PBE run on Pb₂SSe, nanosheet finished: calculated minimum direct band gap = 1.334 eV
r²SCAN+D3(BJ)-ATM run on Al₄B₄N₄As₃P (P6̄m2) finished: calculated minimum direct band gap = 0.590 eV
HSE06@PBE run on ZnBeSeTe (P3m1), +3% equibiaxial strain in (0001) finished: calculated minimum direct band gap = 2.098 eV
HSE06 run on lanthanum yttriate (P3m1), external pressure of 2.5 GPa finished: calculated minimum direct band gap = 5.922 eV
PBE0@PBE run on WMoSe4 (P-6m2), -1.5% uniaxial strain along [0001] finished: calculated minimum direct band gap = 2.618 eV; vs experiment: unstrained WMoSe4 (alloy, P63/mmc): smallest direct gap = 1.6 eV (80 K, reflectance)
PBEsol+U run on VZnAsO₆ (Cm) finished: calculated minimum direct band gap = 2.402 eV
HSE06@PBE run on K2SeBr6 (Fm-3m), +2% uniaxial strain along [111], other dimensions held finished: calculated minimum direct band gap = 2.762 eV
HSE06 run on SrBF₄I (F4̄3m) finished: calculated minimum direct band gap = 5.877 eV
r²SCAN+D3(BJ)-ATM run on titania (I4̄2d), same cell size and shape as SnO₂ finished: calculated minimum direct band gap = 4.075 eV; vs experiment: unstrained TiO2 (anatase, I41/amd): smallest direct gap = 3.98 eV (experiment quoted from earlier work)
GW (G₀W₀@PBE) run on 2H-SnS2 (P-3m1), +1.2% biaxial strain in the (0001) plane finished: calculated minimum direct band gap = 2.243 eV; vs experiment: unstrained SnS2 (P-3m1): smallest direct gap = 2.88 eV (optical measurement)
PBE run on Ti₂PbBaO₆ (Imm2), -1.5% equibiaxial strain in (001) finished: calculated minimum direct band gap = 2.589 eV
GW (G₀W₀@PBEsol) run on zirconium titanate (I4̄m2), +2% equibiaxial strain in (001) finished: calculated minimum direct band gap = 4.165 eV; vs experiment: unstrained ZrTiO4 (alloy, Pbcn): band gap = 3.65 eV (diffuse reflectance at room temperature)
HSE06@PBE run on SnGe₂O₆ (C2) finished: calculated minimum direct band gap = 4.552 eV
HSE06 run on CuAu-ordered GaAlAs₂ (P4̄m2), -0.5% uniaxial deformation along [100] finished: calculated minimum direct band gap = 2.061 eV
HSE06 run on Rb₂IBr (P4/mmm) finished: calculated minimum direct band gap = 4.450 eV
PBE0@PBE run on rock-salt NaBr (Fm-3m), at 6 GPa finished: calculated minimum direct band gap = 6.765 eV; vs experiment: NaBr (NaCl structure, Fm-3m) at ambient pressure: band gap = 7.5 eV (approximate value)